Computed values

According to DFT-PBE, cubic strontium titanate in Pm3̄m (+3% biaxial strain in the (001) plane) has a volume of 13 Å³ per atom. As measured, unstrained SrTiO3 (Pm-3m) has a volume of 11.91 Å³/atom (diffraction).

According to MACE-MPA-0 (machine-learned potential), NiSi₃P₄ in I4̄2m has a volume of 17 Å³ per atom. Experimentally, NiSi3P4 (I-42m) has a volume of 17.22 Å³/atom (diffraction).

According to PBE+D3(BJ), AlBi₂Pd₃I₂ in I4̄m2 has a volume of 25 Å³ per atom.

At the rev-vdW-DF2 level, Mo₃WS₃Te₅ in Pm (at 2 GPa) shows a volume of 22 Å³ per atom.

At the DFT-PBE level, ferric oxide in R3̄c (-2% uniaxial strain along [0001]) shows a volume of 9 Å³ per atom. Experimentally, unstrained Fe2O3 (R-3c) has a volume of 10.09 Å³/atom (diffraction).

According to DFT-r2SCAN, In7AlN8 in Pm has a volume of 15 Å³ per atom.

At the DFT-PBE level, ReWO₆ in P4/mmm (at 7.5 GPa) shows a volume of 13 Å³ per atom.

At the MACE-MPA-0 (machine-learned potential) level, cubic perovskite potassium iron(II) fluoride (remark: not the ground state) shows a volume of 15 Å³ per atom. Experiment gives it a volume of 13.98 Å³/atom (diffraction).

At the PET-OMat-S (machine-learned potential) level, A15 Nb3Al in Pm-3n (-0.5% biaxial strain in the (110) plane) shows a volume of 18 Å³ per atom.

At the PET-MAD-S 1.6+D3(BJ) (machine-learned potential) level, Bi₂Sb₄Se₂Te₇ in C2/m shows a volume of 32 Å³ per atom.

According to DFT-r2SCAN, SnGeSi2Te8 in P3 has a volume of 50 Å³ per atom.

According to DFT-PBE, Ga₅In₅CoLa₂ in I4̄m2 (+1% biaxial strain in the (100) plane) has a volume of 24 Å³ per atom.